First-principles data

compound; symmetry; system; functional; remark; result; experiment
tetragonal FePt3Pd12; P4/mmm; at a pressure of 10 GPa; SOGGA11; -; "electronic density of states near the Fermi level (within about 0.4 eV) 1.366 states/eV per atom; spin polarization ratio near the Fermi energy -6.46 %; largest single-site spin moment (m_max) 3.193 Bohr magnetons"; -
orthorhombic Ru3Ni; Imm2; -; HSE; -; average volume per atom 12.6 Å³ per atom; -
monoclinic Ag3InP2O8; C2/m; (001) plane strained biaxially by +1.5%; GGA-PBEsol; -; "E_strain 1.542 meV/atom; average in-plane stress (σxx + σyy)/2 (tensile > 0) 1.403 GPa"; -
orthorhombic CuSbS2; Pnma; at a pressure of 3 GPa; evGW@r2SCAN; -; "photon energy at which the absorption coefficient reaches 10 μm⁻¹ 2.052 eV; spectral reflectance at 589 nm 42.19 %; optical constant n at 589 nm 4.633; imaginary part of the refractive index at 589 nm 0.572; optical constant n at 193 nm 1.973; imaginary part of the refractive index at 193 nm 2.154"; -
triclinic ZnAs2F12; P-1; at a pressure of 4.5 GPa; rev-vdW-DF2; doubtful; hole conductivity effective mass (directional harmonic mean) 3.756 m_0; -
BaCa2NP; P4/mmm; at 4.5 GPa; r²SCAN; -; average volume per atom 23.0 Å³ per atom; -
Li2MgBr4; Cmmm; -; PET-OMat-S (machine-learned potential); -; E_form -1.65 eV atom⁻¹; -
monoclinic Pb2Hg3Se2Te3; C2/m; -; r²SCAN; -; average volume per atom 29.4 Å³ per atom; -
orthorhombic PbHg4SeTe4; Imm2; -; r²SCAN; -; calculated band gap 0.70 eV; -
Sr2Os4GeP3; Amm2; at 12 GPa; N12; -; calculated band gap 0.00 eV; -
C22H4F8O2; P-1; at 6 GPa; HSE06+D3(BJ); -; calculated Eg (direct) 2.442 eV; -
rhombohedral FeZnPb2O6; R3; +1.5% uniaxial strain parallel to [0001]; PET-OMat-S (machine-learned potential); -; "E_strain 1.156 meV/atom; uniaxial normal stress (compression negative) 2.014 GPa"; -
tetragonal YCo2Si2; I4/mmm; at a pressure of 10 GPa; vdW-DF-C09; -; average volume per atom 13.6 Å³ per atom; -
CuWO3F2; P21/m; -; CAM-B3LYP; -; largest single-site spin moment (m_max) 0.812 Bohr magnetons; -
trigonal CoNi2InSb; P3m1; -; vdW-DF-cx; -; average volume per atom 15.3 Å³ per atom; -
orthorhombic Ga5PAs3Sb; Imm2; -; GFN1-xTB (tight binding); without LO-TO splitting; highest-frequency Γ mode without LO–TO splitting 306 1/cm; -
kesterite Cu2ZnSnSe4; I-4; -1% uniaxial strain along [100]; vdW-DF2; -; average volume per atom 26.3 Å³ per atom; unstrained Cu2ZnSnSe4 (I-42m): volume = 22.93 Å³/atom (diffraction)
trigonal PtNbMoS6; P3m1; -; HSE; -; electronic density of states near the Fermi level (within about 0.2 eV) 0.233 states/eV per atom; -
monoclinic Li6H2ClF3; Cm; -; GGA-PBEsol; -; θD^el 533.1 K; -
rhombohedral TiSHCl; R3m; (0001) plane strained biaxially by +1.6%; r2SCAN+D3(BJ); -; "hole conductivity effective mass (directional harmonic mean) 1.214 m_0; E_strain 5.541 meV/atom; average in-plane stress (σxx + σyy)/2 (tensile > 0) 3.699 GPa"; -
monoclinic NiN4H6O4; C2/m; -; GAM; -; "photon energy at which the absorption coefficient reaches 10 μm⁻¹ 2.525 eV; spectral reflectance at 589 nm 16.12 %; optical constant n at 589 nm 2.340; imaginary part of the refractive index at 589 nm 0.057; optical constant n at 193 nm 1.182; imaginary part of the refractive index at 193 nm 0.105"; -
tetragonal Rb2TeO2F4; I4/m; -0.75% uniaxial strain parallel to [100]; GW (G0W0@r2SCAN); -; "calculated Eg (direct) 7.483 eV; optical transition energy (median) 17.56 eV"; -
trigonal Al6Se5S; P3m1; -; EV93; -; calculated Eg (direct) 2.750 eV; -
hexagonal ordered Si0.5Ge0.5; P-6m2; -; HSE; -; calculated band gap 1.13 eV; Si0.5Ge0.5 (alloy, amorphous): optical gap = 1.43 eV (film, hydrogenated a-Si,Ge:H, about 50 at.% Ge, magnetron sputtered, Tauc plot)